Calculated properties

PBEsol run on CdAlAsO (Pca2_1) finished: V/N = 18.7 Å³/atom
r²SCAN run on ZrFeRhGa (F-43m), (001) in-plane biaxial strain of +0.75% (remark: without LO-TO splitting) finished: highest phonon wavenumber at q = 0 (without LO–TO splitting) = 235 cm-1
PET-OMat-S (machine-learned potential) run on Ir3ZnGa2 (P4/mmm) finished: arithmetic mean of the Voigt and Reuss shear moduli = 88.23 GPa, isotropic Young's modulus in the Voigt–Reuss–Hill (VRH) scheme = 232.1 GPa, elastic tensor component C11 = 335.7 GPa, elastic tensor component C12 = 149.2 GPa, elastic tensor component C13 = 147.4 GPa, elastic tensor component C33 = 324.1 GPa
HSE06 run on In4S2Te3Se (P1), (010) in-plane biaxial strain of -1% finished: calculated electronic band gap = 1.86 eV
HSE06 run on MgAgScTe3 (Cm) finished: min. optical phonon freq. at Γ (imag. as negative) = 31.86 cm-1
PBE0 run on BaSeBr (Immm) finished: calculated direct band gap = 3.590 eV
PBEsol run on cubic ReO3 finished: intrinsic resistivity at 300 K = 5.2 μΩ·cm; vs measured: resistivity 9.2 μΩ cm (295 K)
r²SCAN run on KTlGeCl5Br (Imm2) finished: mass density = 3.904 g/cm3, mean distance to the closest neighbouring atom = 2.590 Å, unit-cell edge length a = 6.976 Å, b = 6.995 Å, length of lattice vector c = 9.994 Å, average nearest-neighbor distance at the 12-coordinate K site = 3.510 Å
HSE06 run on BeScAlSe4 (I-4), on the lattice of BeGaAlSe4 finished: calculated electronic band gap = 3.11 eV
PET-MAD-S 1.6+D3(BJ) (machine-learned potential) run on BSF (P2_1/m) finished: formation enthalpy = -1.62 eV/atom
PET-MAD-S 1.6 (machine-learned potential) run on Cd3HgS2Se2 (R3m) finished: formation enthalpy = -0.64 eV/atom
PET-OMat-S (machine-learned potential) run on hcp In (P6_3/mmc) finished: min. optical phonon freq. at Γ (imag. as negative) = 27.64 cm-1
HSE06 run on Ti3ReCo2 (P4/mmm) finished: density of states N(E) averaged over approximately EF ± 0.2 eV = 0.476 states/eV per atom, elastic tensor component C11 = 256.2 GPa, elastic tensor component C12 = 283.2 GPa, elastic tensor component C13 = 98.51 GPa, elastic tensor component C33 = 410.4 GPa, elastic tensor component C44 = 78.63 GPa
PET-OMAD-S (machine-learned potential) run on Cu2SnTe3 (Imm2), (010) in-plane biaxial strain of +2% (remark: without LO-TO splitting) finished: highest phonon wavenumber at q = 0 (without LO–TO splitting) = 174 cm-1
HSE06 run on YTiN (P4/nmm) finished: formation enthalpy = -1.20 eV/atom
BLYP run on LuZnAsO (R-3m) finished: formation enthalpy = -1.87 eV/atom
MACE-MPA-0 (machine-learned potential) run on Hf2ZrTiN4 (Pmmm) finished: V/N = 11.3 Å³/atom
r²SCAN run on BeZnGe2As4 (I-4) (remark: without LO-TO splitting) finished: highest phonon wavenumber at q = 0 (without LO–TO splitting) = 507 cm-1
LDA run on MgLa2SnO6 (R-3) finished: formation enthalpy = -3.02 eV/atom
PET-OMat-S (machine-learned potential) run on LuNi4Ge (F-43m) (remark: without LO-TO splitting) finished: highest phonon wavenumber at q = 0 (without LO–TO splitting) = 343 cm-1
HSE06 run on MnPtNi2N (P4/mmm) finished: density of states N(E) averaged over approximately EF ± 0.4 eV = 0.229 states/eV per atom, spin polarization P close to the Fermi level = -16.83 %, max. atomic spin moment ms = 3.638 Bohr magnetons
PET-OMAD-S (machine-learned potential) run on In3P2As (Pmm2) finished: formation enthalpy = -0.20 eV/atom
PBEsol run on CsAgAlF6 (C2) (remark: without LO-TO splitting) finished: highest phonon wavenumber at q = 0 (without LO–TO splitting) = 601 cm-1
PET-MAD-S 1.6 (machine-learned potential) run on Rh2Ni2Mg3In (Fmmm), (100) in-plane biaxial strain of +3% finished: V/N = 15.0 Å³/atom